First-principles data

monoclinic VTa2Nb2 in No. 12
functional: optB88-vdW
density of states within about 0.2 eV of the Fermi energy: 1.569 states/eV per atom

tetragonal CdZnPb2Bi4 in No. 82
functional: LDA
elastic stiffness c33: 53.36 GPa
elastic stiffness c44: 17.98 GPa
Poisson's ratio (Voigt–Reuss–Hill average): 0.348
polycrystalline longitudinal sound velocity: 2.636 km/s
transverse sound velocity vt of the polycrystalline aggregate: 1.272 km/s
Debye temperature ΘD from the average sound velocity: 129.8 K

tetragonal ZnAl2SiN4 in No. 121
functional: M06
computed smallest direct gap: 5.768 eV

rhombohedral In4C3 in No. 166
functional: MACE-MPA-0 (machine-learned potential)
formation enthalpy: 1.04 eV per atom

tetragonal Cs2MoF5 in No. 123
functional: LDA
remark: not the ground state; doubtful
me*: 1.51 m_0

trigonal BaLaZn2Si2 in No. 164, +2% biaxial strain in the (0001) plane
functional: SevenNet-l3i5 (machine-learned potential)
average volume per atom: 25.1 Å3/atom

rhombohedral Sr2PtZn in No. 160
functional: rSCAN
average volume per atom: 33.4 Å3/atom

cubic Cu3As in No. 221
functional: PBEsol+D3(BJ)
computed Eg: 1.54 eV

monoclinic ZrBiSe in No. 12
functional: HSE06
computed Eg: 0.00 eV

KLiO in I4/mmm
functional: PBEsol
average volume per atom: 19.4 Å3/atom

monoclinic ordered Si0.5Ge0.25Sn0.25 in No. 8, -1.5% uniaxial strain along [010]
functional: r2SCAN
a-axis length: 14.76 Å
unit cell dimension b: 4.020 Å
unit-cell edge length c: 6.725 Å
crystal density: 4.146 g/cc
average nearest-neighbor distance ⟨dNN⟩: 2.437 Å
shortest Si–X distance (X in the first shell): 2.363 Å

Mg2PbO4 in Fd-3m
functional: PBEsol
compression modulus: 135 GPa

triclinic LaNiO4 in No. 2, +2% uniaxial strain along [001]
functional: PBEsol+DMFT
maximum dynamically screened moment of a d shell in the paramagnetic state: 1.056 μ_B
maximum equal-time d-shell moment: 1.362 μ_B

N in Immm, at 1.5 GPa
functional: LDA
remark: doubtful: it relaxed to a cell whose proportions differ from the given one's by over 8%
average volume per atom: 14.4 Å3/atom

rhombohedral BaIrF6 in No. 166, -1.5% biaxial strain in the (11-20) plane
functional: SevenNet-l3i5 (machine-learned potential)
ΔE vs. the undeformed cell: 1.987 meV/atom
average in-plane stress (tensile positive): -1.446 GPa

L12 Ni3Si, +6.75% shear strain between [110] and [001]
functional: WC
lowest zone-center optical phonon frequency (negative if imaginary): 176.8 cm-1

TiNbRu2 in P4/mmm, +2.4% shear strain between [100] and [001]
functional: r2SCAN
computed Eg: 0.00 eV

orthorhombic MgZnTh2N4 in No. 25
functional: rVV10+SOC
average volume per atom: 16.1 Å3/atom

tetragonal RhSn2 in No. 140
functional: PET-OMat-S (machine-learned potential)
average volume per atom: 20.2 Å3/atom
measured: volume 19.25 Å³/atom (diffraction)

tetragonal Ti3Si3Mo2Ru4 in No. 139
functional: WC
density of states within about 0.4 eV of the Fermi energy: 0.543 states/eV per atom

rhombohedral ordered Sc0.25Al0.75N in No. 160
functional: PET-MAD-S 1.6 (machine-learned potential)
average volume per atom: 11.4 Å3/atom

cadmoselite (CdSe), -1.5% biaxial strain in the (0001) plane
functional: Stillinger-Weber (force field)
average volume per atom: 27.1 Å3/atom
measured: unstrained CdSe (P63mc): volume 28.05 Å³/atom (diffraction)

tetragonal FePt2Cd in No. 123
functional: r2SCAN+rVV10
net spin moment: 0.98 Bohr magnetons per atom

FrAgS in Cmcm
functional: PET-MAD-S 1.6+D3(BJ) (machine-learned potential)
formation enthalpy: -0.73 eV per atom